Simulation summary

* WTi2 (I4/mmm), ε_biax = -0.75% in the (001) plane: DFT (PBEsol) volume per atom 15.9 Å^3/atom
* ordered Ba0.5Sr0.5ZrO3 (P4/mmm): DFT (PBE) volume per atom 14.9 Å^3/atom
* NbSiC2 (R3m), uniaxial strain ∥ [1-100]: -1.5%: PET-OMAD-S (machine-learned potential) volume per atom 12.1 Å^3/atom
* Li12Au4SO11 (Amm2), uniaxial strain ∥ [010]: +1.5%: DFT (PBEsol) volume per atom 11.2 Å^3/atom
* FeCo2 (C2/m): SevenNet-0 (machine-learned potential) volume per atom 11.2 Å^3/atom
* ordered Ta0.5Nb0.5C (P-6), uniaxial strain ∥ [0001]: +1.5%: PET-OMat-S (machine-learned potential) volume per atom 12.4 Å^3/atom
* LiZn5O3F5 (R3m): DFT (PBEsol) volume per atom 11.4 Å^3/atom
* CuFeSe2 (R-3m), initial structure: R-3m: DFT (PBEsol) volume per atom 15.8 Å^3/atom; vs expt.: CuFeSe2 (P-42c): volume 21.12 Å³/atom (diffraction)
* CuGaCl4 (Cmmm), at 8 GPa: DFT (PBEsol) volume per atom 17.8 Å^3/atom; vs expt.: CuGaCl4 (P-42c) at ambient pressure: volume 24.90 Å³/atom (288 K, diffraction)
* Hf4ZrCN4 (Imm2), -2.4% biaxial strain in the (001) plane: MACE-MPA-0 (machine-learned potential) volume per atom 11.5 Å^3/atom
* ordered Sr0.5Ca0.5Zr0.5Ti0.5O3 (P-42c), uniaxial strain ∥ [001]: +2%: DFT (LDA) volume per atom 12.1 Å^3/atom
* In4B2N3P3 (P3m1): rev-vdW-DF2 volume per atom 16.0 Å^3/atom
* ordered Zr0.25Ti0.75Si (Pm): PET-OMAD-S (machine-learned potential) volume per atom 15.3 Å^3/atom
* Zr5CuSn3 (P6_3/mcm): DFT (PBEsol) volume per atom 20.5 Å^3/atom
* ordered Ga0.75Al0.25As (P3m1): DFT (PBE) volume per atom 23.7 Å^3/atom
* SrPd2Ge2 (I4/mmm): MS2 volume per atom 19.7 Å^3/atom